DFT-LDA predicts that cubic VW (#221) has a volume per atom of 13.9 A^3/atom.
HISS+SOC predicts that monoclinic SrW2O6 (#12) ((001)-plane biaxial strain: -1%) has a volume per atom of 13.7 A^3/atom.
OFR2 gives L12 TiPd3 (#221) ((111)-plane biaxial strain: +0.75%) a volume per atom of 14.7 A^3/atom. Experiment gives unstrained TiPd3 (Pm-3m) a volume of 13.94 Å³/atom (diffraction).
HSE06 hybrid DFT predicts that Zr2TiMo3N6 (P312) has a volume per atom of 10.5 A^3/atom.
DFT (PBEsol) predicts that orthorhombic Cd2Zn3S2Se3 (#44) (uniaxial [010] strain of -0.75%) has a volume per atom of 23.1 A^3/atom.
HSE03 predicts that rhombohedral thallium arsenic selenide (Tl3AsSe3) (#160) (at a pressure of 1 GPa) has a volume per atom of 29.2 A^3/atom. In the lab, Tl3AsSe3 (R3m) at ambient pressure shows a volume of 28.50 Å³/atom (diffraction).
PET-OMAD-S (machine-learned potential) predicts that B2 iron monosilicide has a volume per atom of 10.2 A^3/atom.
DFT (PBEsol) predicts that tetragonal KBiSn2O6 (#99) has a volume per atom of 13.7 A^3/atom.
r²SCAN+rVV10 gives rhombohedral ScGaN2 (#166) (uniaxial [0001] strain of -1%) a volume per atom of 10.3 A^3/atom.
DFT-LDA predicts that orthorhombic GaBiS4 (#65) has a volume per atom of 22.5 A^3/atom.
HSE06 hybrid DFT predicts that rhombohedral InAlSb2 (#160) (uniaxial [11-20] strain of -0.8%) has a volume per atom of 32.0 A^3/atom.
r2SCAN meta-GGA predicts that orthorhombic B4PAs2Sb (#25) ((100)-plane biaxial strain: +1%) has a volume per atom of 14.4 A^3/atom.